Computed values

HSE06 gives Zn₂HgCdSe₄ (R3m, no. 160) a cell volume per atom of 26.1 Å^3/atom. optB86b-vdW predicts that PbSrSO₆ (P312, no. 149) has a cell volume per atom of 13.6 Å^3/atom. r2SCAN gives InPd₃ (Pm3̄m, no. 221) a cell volume per atom of 16.0 Å^3/atom. BEEF-vdW predicts that MgBePb2As4 (I-4) has a cell volume per atom of 27.4 Å^3/atom. r2SCAN predicts that Ga₂PtRh₃ (P2/m, no. 10) (under biaxial strain of +1% in the (001) plane) has a cell volume per atom of 14.1 Å^3/atom. PET-OMat-S (machine-learned potential) gives SnRbP (P3m1, no. 156) a cell volume per atom of 32.6 Å^3/atom. r2SCAN predicts that Ga₃La₄Si₅ (Cm, no. 8) has a cell volume per atom of 22.4 Å^3/atom. SG4 predicts that Pd3InSnSe2 (R-3m) has a cell volume per atom of 19.1 Å^3/atom. HSE06 gives pyrite-type TiO₂ (Pa3̄, no. 205) a cell volume per atom of 9.4 Å^3/atom. Experiment gives TiO2 (P42/mnm) a volume of 10.40 Å³/atom (diffraction). PBEsol predicts that Zn₄CdMg₃Se₈ (P3m1, no. 156) has a cell volume per atom of 24.4 Å^3/atom. LDA predicts that Hf2CO (I41/amd) has a cell volume per atom of 11.6 Å^3/atom. MACE-MPA-0 (machine-learned potential) predicts that SnSrLi₂Te₂Se₂ (Fmm2, no. 42) has a cell volume per atom of 29.1 Å^3/atom. TM predicts that Pb₃Sn₂S₃Se₂ (R3̄m, no. 166) has a cell volume per atom of 26.3 Å^3/atom. PBEsol gives Al₃CuRu₂ (P3m1, no. 156) a cell volume per atom of 13.9 Å^3/atom. r2SCAN gives KCsH₂I₄ (I422, no. 97) a cell volume per atom of 39.5 Å^3/atom. SG4 predicts that AlGaAg₂O₄ (Pmma, no. 51) has a cell volume per atom of 11.4 Å^3/atom.